At the HSE06 level, BaBe(CO₃)₂ [C2, no. 5] shows a volume per atom of 12.8 A^3/atom.

According to r2SCAN, ordered Mg₀.₇₅Cd₀.₂₅S [P-43m, no. 215] has a volume per atom of 23.3 A^3/atom.

At the r2SCAN+rVV10 level, As₂TeS₂ [R-3m, no. 166] shows a volume per atom of 22.9 A^3/atom.

According to r2SCAN+rVV10, Mg₂MoSe₃ [P-1, no. 2] has a volume per atom of 20.9 A^3/atom.

According to r2SCAN, RuWO₄ [P-42₁m, no. 113] has a volume per atom of 10.8 A^3/atom.

According to r2SCAN, Sr₃AuPO₂ [Pmm2, no. 25] has a volume per atom of 20.0 A^3/atom.

At the PBEsol level, Ba₃Nb₂Mo₂O₁₂ [R-3m, no. 166] shows a volume per atom of 13.4 A^3/atom.

At the r2SCAN+rVV10 level, ZnScInSe₄ [C2/c, no. 15] shows a volume per atom of 25.6 A^3/atom.

At the r2SCAN level, La2YFe4Rh2Si6 [I4/mmm] shows a volume per atom of 16.8 A^3/atom.

According to r2SCAN, Ta3O4N [P321] has a volume per atom of 11.8 A^3/atom.

At the r2SCAN+rVV10 level, BeRh₂SiS₆ [P2₁/c, no. 14] (NM calculation) shows a volume per atom of 17.2 A^3/atom.

At the r2SCAN level, Sc₆Si [P6₃/mmc, no. 194] shows a volume per atom of 23.3 A^3/atom.

At the r2SCAN+rVV10 level, ReNBr [Pmmn] shows a volume per atom of 17.4 A^3/atom.

According to r2SCAN, Li6Nb4Mn5H30 [I4] has a volume per atom of 6.7 A^3/atom.

According to r2SCAN, In₂Al [P-3, no. 147] has a volume per atom of 23.2 A^3/atom.

According to r2SCAN+rVV10, NiZnAsBr [P3m1, no. 156] has a volume per atom of 18.5 A^3/atom.

According to r2SCAN, CdO [Pm-3m, no. 221] has a volume per atom of 12.1 A^3/atom. As measured, CdO (Fm-3m) has a volume of 12.94 Å³/atom (diffraction).

At the r2SCAN+U+rVV10 level, NiCo₂SnO₆ [Pc, no. 7] shows a volume per atom of 9.4 A^3/atom.

At the HSE06+D3 level, Bi₄As₂S₃ [C2/m, no. 12] shows a volume per atom of 25.3 A^3/atom.

At the r2SCAN+U level, Cr3S4 [I41/amd] shows a volume per atom of 18.0 A^3/atom. Measurements on Cr3S4 (C2/m) find a volume of 15.71 Å³/atom (diffraction).

At the r2SCAN level, W₁₂Mo₁₃N₃₆ [P3, no. 143] (NM calculation) shows a volume per atom of 10.8 A^3/atom.

At the r2SCAN level, MgCu₂Ag [P3, no. 143] shows a volume per atom of 14.9 A^3/atom.

At the r2SCAN+rVV10 level, BeAl₂Sn₂N₄ [Pmc2₁, no. 26] shows a volume per atom of 12.9 A^3/atom.

According to r2SCAN, Hf3InN [Cmcm] has a volume per atom of 17.7 A^3/atom.

According to r2SCAN+rVV10, Al₂SeF₄ [Amm2, no. 38] has a volume per atom of 15.7 A^3/atom.

According to r2SCAN+rVV10, Cu2Ta2Se5 [P21] has a volume per atom of 22.2 A^3/atom.

According to r2SCAN, NaMnAs [P4/nmm, no. 129] has a volume per atom of 20.5 A^3/atom. In the lab, it shows a volume of 20.87 Å³/atom (diffraction).

According to r2SCAN, Hf₂Ni₅N [Pmma, no. 51] has a volume per atom of 12.1 A^3/atom.

At the r2SCAN+rVV10 level, CoNi2P [P42/n] shows a volume per atom of 10.7 A^3/atom.

At the r2SCAN level, RuTl₃H₆ [R-3m, no. 166] shows a volume per atom of 14.3 A^3/atom.

According to r2SCAN, spinel CoCr₂O₄ [Fd-3m, no. 227] has a volume per atom of 10.3 A^3/atom. In experiments on it, the volume is 10.34 Å³/atom (diffraction).

At the r2SCAN level, Co₃SnSi [R-3m, no. 166] shows a volume per atom of 14.0 A^3/atom.